With MS-PBEl, we obtain for Rh7Zn (Fm-3m) a volume of 13.6 Å³ per atom.

With rVV10, we obtain for C22F14 (C2/m) (at 8 GPa) a volume of 9.8 Å³ per atom. Measurements on C22F14 (C2/m) at ambient pressure find a volume of 12.50 Å³/atom (diffraction).

With HSE06+D3, we obtain for Ca2PbI6 (P-31m) a theoretical smallest valence-to-conduction band gap at the same k-point of 4.112 eV, a VRH shear modulus G of 5.35 GPa, a Young's modulus (Voigt–Reuss–Hill average) of 13.56 GPa, an elastic tensor component C11 of 27.96 GPa, an elastic tensor component C12 of 7.59 GPa and an elastic tensor component C13 of 4.41 GPa.

With r²SCAN, we obtain for Ti3Pt5 (P2/m) a density of 15.23 g/cm³, an average nearest-neighbor distance of 2.716 Å, a cell parameter a of 5.561 Å, a b-axis length of 3.942 Å, a cell parameter along the c axis of 5.565 Å and a conventional-cell β of 90.79 degrees.

With r²SCAN, we obtain for Li3SbSSe3 (R3m) a ΔH_f of -0.86 eV atom⁻¹.

With PBEsol, we obtain for NaLiCuF6 (P312) a volume of 12.1 Å³ per atom.

With rev-vdW-DF2, we obtain for TiSn3SSe7 (Pm) (-0.8% biaxial strain in the (001) plane) a N(E) within ~0.4 eV of E_F of 0.339 states/eV per atom, a strain energy per atom of 0.918 meV atom⁻¹ and a mean in-plane stress σ_∥ (positive = tensile) of -0.711 GPa.

Calculations on WNi4Ag3 (I4/mmm) with HSEsol yield a volume of 13.2 Å³ per atom.

Calculations on BaIrGeO6 (P312) with vdW-DF-C09 yield a total magnetic moment per atom of 0.17 μB/atom.

With AM05, we obtain for PdPtCu4Zn6 (I4/mmm) (remark: doubtful: it includes the strain energy of another functional's geometry) a ΔH_f of -0.25 eV atom⁻¹.

With PBEsol, we obtain for CdTiO3 (Pnma) (+0.8% uniaxial strain along [001]) a median ħω of optical transitions of 4.654 eV, a strain energy per atom of 0.469 meV atom⁻¹ and a uniaxial stress (tension positive) of 1.893 GPa.

With WC, we obtain for NiAu2Cu5 (Pmmm) a N(E) within ~0.2 eV of E_F of 0.368 states/eV per atom.

Calculations on CaCuO2 (P4/mmm) with MACE-MPA-0 (machine-learned potential) yield a volume of 12.1 Å³ per atom.

Calculations on Cd4STe3 (P-43m) with r²SCAN (remark: doubtful) yield a volume of 32.6 Å³ per atom.

Calculations on NbCu2CoAl2 (Pmma) (on the lattice of NbRu2CoAl2) with r2SCAN+rVV10 yield a N(E) within ~0.4 eV of E_F of 0.493 states/eV per atom, a spin polarisation in the vicinity of the Fermi level of -2.37 % and a maximum spin magnetic moment on a single atom of 0.988 Bohr magnetons.

Calculations on MnAl2Ge (Cmcm) (no spin) with PBEsol yield an energy relative to the FM-initialized state of 2.04 meV per Mn atom.

With PBEsol, we obtain for YGa12 (Fm-3m) a bulk modulus of 55 GPa.

With PBEsol, we obtain for ZrCu2Sn (P63/mmc) (-3.6% biaxial strain in the (0001) plane, other dimensions held) a N(E) within ~0.2 eV of E_F of 0.205 states/eV per atom, a strain energy per atom of 51.92 meV atom⁻¹ and a mean in-plane stress σ_∥ (positive = tensile) of -15.04 GPa.

With AM05, we obtain for Co5Ag3 (P3m1) (no spin) (remark: doubtful: it includes the strain energy of another functional's geometry) an energy relative to the ferromagnetically initialized state of 262.2 meV per Co atom.

With PBEsol, we obtain for Hf2TiO (Cc) a Debye temperature from elastic constants of 330.6 K.

With r²SCAN, we obtain for Ta2Ti2S6TeSe (Cm) a ΔH_f of -1.24 eV atom⁻¹.

Calculations on Rb3KZn2Pb2 (Pm) (-1.5% biaxial strain in the (001) plane) with PET-OMAD-S (machine-learned potential) yield a strain energy per atom of 0.775 meV atom⁻¹ and a mean in-plane stress σ_∥ (positive = tensile) of -0.178 GPa.

With PET-MAD-S 1.6 (machine-learned potential), we obtain for Te2Se (P63mc) (started as Cmc21) (remark: doubtful: it includes the strain energy of another functional's geometry) a ΔH_f of 0.03 eV atom⁻¹.

Calculations on SiGe4 (R-3m) (+2% biaxial strain in the (11-20) plane) with Tersoff (force field) yield a volume of 22.7 Å³ per atom.